DFT results

When MoTaS2Se2 [P3m1, #156] ((0001) in-plane biaxial strain of -2.25%) is calculated with PBE+D3(BJ), the cell parameter a is 3.216 angstrom, the unit cell dimension c is 12.44 angstrom, the crystal density is 7.434 g/cm³, the mean nearest-neighbor separation is 2.461 angstrom, the minimum distance from Ta to its nearest neighbors is 2.433 angstrom and the maximum first-shell bond length around tantalum is 2.571 angstrom.

When CsCl-type AgSc is calculated with PET-OMat-S (machine-learned potential), the V/N is 20.3 Å³ per atom. Experiment gives AgSc (Pm-3m) a volume of 19.86 Å³/atom (diffraction).

We ran DFT-LDA on Sc2Ge2Se5 [P-3m1, #164] and found that its elastic constant C13 is 21.51 GPa, its elastic constant C33 is 62.56 GPa and its elastic constant C44 is 15.57 GPa.

When PbVO3 [P4mm] (spins alternating (110) planes) is calculated with GGA-PBE, the net magnetic moment μ is 0.00 μB per atom.

We ran GGA-PBE on a 2D sheet of CrAsS4 (biaxial strain ε∥ = +0.75%) (remark: not the ground state) and found that its net magnetic moment μ is 0.50 μB per atom.

When MnGeS2 [C2/m, #12] ((001) in-plane biaxial strain of -0.5%) is calculated with LDA (VWN)+U, the largest on-site spin moment is 4.452 μ_B.

We ran PET-OMat-S (machine-learned potential) on AlBNSb [Pmm2, #25] (remark: without LO-TO splitting) and found that its highest-frequency Γ mode without LO–TO splitting is 888 cm⁻¹.

When lead metastannate (PbSnO3) [Amm2, #38] is calculated with GW (G0W0@PBE), the calculated minimum direct band gap is 3.020 eV. Experimentally, PbSnO3 (Fd-3m) has a band gap of 2.8 eV (powder, UV-vis diffuse reflectance).

When GaSc2N3 [P-3m1, #164] is calculated with SCAN, the calculated minimum direct band gap is 2.486 eV.

When Li6CTe [P-6m2, #187] is calculated with r²SCAN, the calculated band gap is 0.00 eV.

When CuAu-ordered Ga2PAs [P-4m2] (+1% biaxial strain in the (001) plane) is calculated with r2SCAN+rVV10, the V/N is 21.5 Å³ per atom.

When calcite lutetium orthoborate is calculated with MS2, the V/N is 11.2 Å³ per atom. As measured, it has a volume of 11.31 Å³/atom (diffraction).

We ran GGA-PBEsol on cubic ReO3 [Pm-3m] (started as Pm-3m) (remark: doubtful) and found that its N(E) within ~0.4 eV of EF is 0.213 states/eV per atom.

When ZnSiN2 [P3m1] (-1.6% uniaxial strain along [1-100]) is calculated with GGA-PBEsol (remark: without LO-TO splitting), the highest-frequency Γ mode without LO–TO splitting is 1005 cm⁻¹.

We ran PET-OMat-S (machine-learned potential) on MnTe [Cmcm] (remark: doubtful: it relaxed to a cell whose proportions differ from the given one's by over 8%) and found that its E_f is -0.12 eV/atom. Experiment gives MnTe (hexagonal, P63/mmc) a formation enthalpy of -109.2 kJ/mol (298 K).

When Na3LiS4 [P-6m2] (-2% uniaxial strain along [0001]) is calculated with GW (G0W0@PBE), the calculated minimum direct band gap is 2.898 eV.

When Cs2Se3 [Cmc2_1, #36] is calculated with GGA-PBEsol, the crystal density is 4.641 g/cm³, the mean nearest-neighbor separation is 2.851 angstrom, the cell parameter a is 7.742 angstrom, the length of lattice vector b is 11.56 angstrom, the unit cell dimension c is 8.037 angstrom and the Se-site bond distance averaged over the first neighbor shell is 2.398 angstrom. Experimentally, Cs2Se3 (Cmc21) has a = 8.015, b = 11.406, c = 8.282 Å (diffraction, on the paper's own axes).

When high-temperature hexagonal CsCuCl3 [P63/mmc] (at 2 GPa) is calculated with SevenNet-0 (machine-learned potential), the V/N is 25.1 Å³ per atom. In experiments on CsCuCl3 (P6122) at ambient pressure, the volume is 26.94 Å³/atom (diffraction).

When pseudobrookite-type magnesium dititanate ((100) in-plane biaxial strain of +1%) is calculated with GFN1-xTB (tight binding), the calculated band gap is 1.84 eV. When unstrained MgTi2O5 (Cmcm) is measured, the band gap is 3.6 eV (298 K).

When CoPdB [Fmmm, #69] is calculated with revPBE, the net magnetic moment μ is 0.35 μB per atom.

When Zr2PbBaO6 [Pmm2, #25] is calculated with GGA-PBEsol, the lowest q = 0 optical phonon frequency ν_opt (minus sign if imaginary) is 41.91 cm⁻¹.

When ordered HgSe0.5Te0.5 [P3m1, #156] is calculated with GGA-PBEsol, the V/N is 31.8 Å³ per atom.

We ran PBEsol+D3(BJ) on Ga2AlNAs2 [P3m1] (+1.5% biaxial strain in the (0001) plane) and found that its N(E) within ~0.2 eV of EF is 0.102 states/eV per atom.

We ran PBE+U on NiMnLi2F7 [Imma, #74] and found that its V/N is 11.9 Å³ per atom.

We ran r²SCAN on Ni2SrNaF7 [Imma, #74] and found that its net magnetic moment μ is 0.00 μB per atom.

When PtNi3Si8 [P4/mmm] is calculated with PW91 (remark: doubtful: it includes the strain energy of another functional's geometry), the E_f is -0.33 eV/atom.

When antiperovskite Co3ZnC (ferromagnetic configuration) is calculated with rSCAN, the N(E) within ~0.4 eV of EF is 0.796 states/eV per atom, the spin polarization near the Fermi level is -57.47 % and the largest on-site spin moment is 1.364 μ_B.

When Zr2Nb6C3N5 [P3m1] (-1.5% biaxial strain in the (0001) plane) is calculated with PET-MAD-S 1.6 (machine-learned potential), the total energy per atom referenced to zero strain is 6.630 meV per atom and the mean in-plane stress σ∥ (positive = tensile) is -5.970 GPa.

We ran PBE+U on Ni3MgK4F12 [Im-3m, #229] and found that its cell parameter a is 8.119 angstrom.

When ordered Si0.5Ge0.5 [P3m1, #156] is calculated with GGA-PBE, the V/N is 22.1 Å³ per atom.

When hcp Ru [P63/mmc] is calculated with GGA-PBEsol (remark: without LO-TO splitting), the highest-frequency Γ mode without LO–TO splitting is 267 cm⁻¹.

We ran PW91 on alpha-germanium(II) selenide (remark: doubtful: it includes the strain energy of another functional's geometry) and found that its total energy with respect to the NaCl-type structure is 9.07 meV per atom.